Simulation summary

Task: estimate the r²SCAN+D3(BJ)-ATM result for monoclinic CuCdAlSe3 in Cm (on the lattice of CuCdAlS3).
Answer: calculated bandgap 1.32 eV

Q: What does r²SCAN+D4 give for CaO in P63/mmc (-0.75% biaxial strain in the (0001) plane)?
A: The energy difference ΔE with respect to the unstrained lattice is 1.369 meV/atom and the ⟨σ_∥⟩ (tension positive) is -2.171 GPa.

Q: What does DFT (PBEsol) give for tetragonal ZrPt5Sb in P4/mmm?
A: The elastic modulus C33 is 274.1 GPa, the elastic modulus C44 is 41.10 GPa, the Poisson's ratio ν_H in the Hill approximation is 0.370, the polycrystalline longitudinal sound velocity is 4.109 km s⁻¹, the transverse wave speed c_T in a polycrystalline solid is 1.866 km s⁻¹ and the Debye temperature from elastic wave velocities is 241.7 K.

Task: estimate the SOGGA11 result for tetragonal Mn3ReGa4Si4 in I4mm (remark: doubtful: the gap is so narrow that the bands may be inverted).
Answer: direction-averaged hole mass m_h (harmonic mean) 0.961 m0

Task: estimate the r2SCAN meta-GGA result for tetragonal HfPdAl2 in P4/mmm.
Answer: E_f -0.61 eV atom⁻¹

Q: What does DFT (PBEsol) give for monoclinic Ge4Si3C in Pm?
A: The density of states within about 0.2 eV of the Fermi energy is 0.156 states/eV per atom.

Task: estimate the HSE12s result for orthorhombic NiGe in Pnma (-3% biaxial strain in the (001) plane).
Answer: atomic volume 12.7 Å³ per atom
In experiments on unstrained NiGe (Pnma), the volume is 13.40 Å³/atom (diffraction).

Task: estimate the r2SCAN meta-GGA result for orthorhombic Sc3GeSe2 in Immm.
Answer: longest Se bond length in the first coordination shell 2.808 angstrom

Q: What does HSE06 hybrid DFT give for Pb2Ge3S2Se3 in R3m (at 0.5 GPa)?
A: The atomic volume is 24.2 Å³ per atom.

Task: estimate the DFT (PBEsol) result for tetragonal CaCo2P2 in I4/mmm.
Answer: atomic volume 13.6 Å³ per atom

Q: What does DFT-LDA give for monoclinic Pb3SnS4 in C2/m?
A: The E_f is -0.58 eV atom⁻¹.

Task: estimate the HSE06 hybrid DFT result for orthorhombic ordered Mg0.25Zn0.75Te in Pmm2 (remark: doubtful: it includes the strain energy of another functional's geometry).
Answer: E_f -0.71 eV atom⁻¹

Task: estimate the HISS result for hexagonal yttrium disilicide (YSi2) in P6/mmm (+3.6% uniaxial strain along [1-100], other dimensions held).
Answer: density of states within about 0.2 eV of the Fermi energy 0.562 states/eV per atom, ⟨v_F⟩ 6.835 10⁵ m/s and uniaxial stress σ (positive in tension) 1.390 GPa

Task: estimate the DFT (PBEsol) result for orthorhombic Ta3Os2RuFe3Zn3 in Imm2.
Answer: atomic volume 13.6 Å³ per atom

Q: What does HSE12s give for orthorhombic Au5Al in Cmmm?
A: The lowest optical phonon frequency at Γ (imaginary shown as negative) is 53.76 cm-1.

Task: estimate the MACE-MPA-0+D3(BJ) (machine-learned potential) result for InScGe2O7 in C2.
Answer: E_f -2.30 eV atom⁻¹

Task: estimate the AM05 result for LaSF in P63/mmc.
Answer: calculated minimum direct band gap 1.739 eV
In experiments on LaSF (P4/nmm), the band gap is 2.71 eV (powder, diffuse reflectance).

Task: estimate the r²SCAN+D3(BJ) result for PtTe in R-3m (remark: without LO-TO splitting).
Answer: highest phonon wavenumber at q = 0 (without LO–TO splitting) 178 cm-1
In the lab, PtTe (R-3m) shows a highest zone-centre phonon of 185.1 cm⁻¹ (film, Raman).

Q: What does r2SCAN meta-GGA give for InGa2Al2As5 in I-4m2?
A: The calculated minimum direct band gap is 1.105 eV.

Q: What does PET-OMAD-S (machine-learned potential) give for tetragonal In2B2AsSb3 in P-4m2?
A: The Hill-averaged shear modulus G_H is 25.78 GPa, the Hill Young's modulus E_H is 68.62 GPa, the elastic modulus C11 is 105.4 GPa, the elastic modulus C12 is 36.87 GPa, the elastic modulus C13 is 54.52 GPa and the elastic modulus C33 is 109.7 GPa.

Task: estimate the SOGGA result for rhombohedral Lu2InS in R-3m.
Answer: density of states within about 0.2 eV of the Fermi energy 0.385 states/eV per atom and ⟨v_F⟩ 5.768 10⁵ m/s

Task: estimate the HSE06 hybrid DFT result for triclinic Na2YKI5Br in P1 (on the lattice of Na2YAgI5Br).
Answer: calculated bandgap 4.41 eV

Task: estimate the HISS result for CdZn4Te5 in R3m.
Answer: atomic volume 29.7 Å³ per atom

Q: What does r²SCAN+D3(BJ) give for ZnN6 in P21/c (remark: without LO-TO splitting)?
A: The highest phonon wavenumber at q = 0 (without LO–TO splitting) is 2283 cm-1.

Q: What does r²SCAN+D3(BJ) give for monoclinic silicon ditelluride (SiTe2) in P21/c?
A: The atomic volume is 33.7 Å³ per atom.

Q: What does r2SCAN meta-GGA give for GeInF5 in C2/c (on the lattice of GeBiF5)?
A: The average nearest-neighbor distance is 2.004 angstrom and the ⟨d_NN⟩ (In site, 6-fold coordination) is 2.140 angstrom.

Task: estimate the DFT (PBEsol) result for trigonal Ge3C in P3m1.
Answer: transverse wave speed c_T in a polycrystalline solid 2.904 km s⁻¹ and Debye temperature from elastic wave velocities 375.1 K

Q: What does r2SCAN meta-GGA give for trigonal Cu2Al3 in P-3m1 (+3.6% shear strain between [11-20] and [0001])?
A: The density of states within about 0.2 eV of the Fermi energy is 0.222 states/eV per atom, the energy difference ΔE with respect to the unstrained lattice is 3.836 meV/atom and the τ_shear is 2.141 GPa.

Q: What does DFT-LDA give for As2SiO5 in Cmc21 (remark: doubtful: it includes the strain energy of another functional's geometry)?
A: The E_f is -2.03 eV atom⁻¹.

Task: estimate the r²SCAN+rVV10+SOC result for monoclinic Ti2TaMoNb2C6 in C2.
Answer: atomic volume 10.6 Å³ per atom

Q: What does DFT (PBEsol) give for CSi3 in Cmcm (remark: without LO-TO splitting)?
A: The highest phonon wavenumber at q = 0 (without LO–TO splitting) is 743 cm-1.

Task: estimate the HSE06 hybrid DFT result for Ag2HgSnS3Se in Cm.
Answer: conduction-band effective mass 0.12 m0